Relaxed structures from a DFT study of BAs (F-43m) with Mg on 6.25% of the B sites (2.3×10²¹ cm⁻³); periodic array of neutral dopants, at the undoped r2SCAN lattice

They can include metastable forms, forms that only their symmetry keeps from distorting, and reference structures, such as a clean host or a free molecule. Many lattices were held, and may come from another functional.

A doped cell (MgB15As16), relaxed in r2SCAN on the undoped crystal's lattice:
{"group": "I-43m", "cell": {"a": 9.569}, "sites": [["As", "8c", 0.1419, 0.1419, 0.1419], ["As", "24g", 0.1221, 0.1221, 0.6247], ["B", "6b", 0, 0, 0.5], ["B", "24g", 0.0011, 0.2545, 0.2545], ["Mg", "2a", 0, 0, 0]]}
